zinc-blende ZnS (F$\bar{4}$3m), +1.6% biaxial strain in the (001) plane; r²SCAN+D3(BJ); average volume per atom 19.5 Å³/atom; vs experiment: unstrained ZnS (F-43m): volume 19.84 Å³/atom (diffraction)
Pt2Si (I4/mmm), +1% biaxial strain in the (001) plane; r2SCAN; average volume per atom 15.6 Å³/atom; vs experiment: unstrained Pt2Si (I4/mmm): volume 15.49 Å³/atom (diffraction)
Cu (Fm-3m), -0.8% biaxial strain in the (001) plane; r2SCAN; average volume per atom 11.4 Å³/atom; vs experiment: unstrained Cu (Fm-3m): volume 11.58 Å³/atom (diffraction)
wurtzite CdSe (P63mc), at 1 GPa; PBE; average volume per atom 29.4 Å³/atom; vs experiment: CdSe (P63mc) at ambient pressure: volume 28.05 Å³/atom (diffraction)
B3 zinc monoxide, +4.5% biaxial strain in the (111) plane; PBE+D3; average volume per atom 12.9 Å³/atom; vs experiment: unstrained ZnO (P63mc): volume 11.90 Å³/atom (293 K, diffraction)
rock-salt magnesium monosulfide; PBE; average volume per atom 17.9 Å³/atom; vs experiment: volume 17.61 Å³/atom (diffraction)
ScRh (R$\bar{3}$m); PBEsol; average volume per atom 16.2 Å³/atom; vs experiment: ScRh (Pm-3m): volume 16.45 Å³/atom (diffraction)
CsCl-type TiFe; LDA; average volume per atom 12.0 Å³/atom; vs experiment: volume 13.18 Å³/atom (diffraction)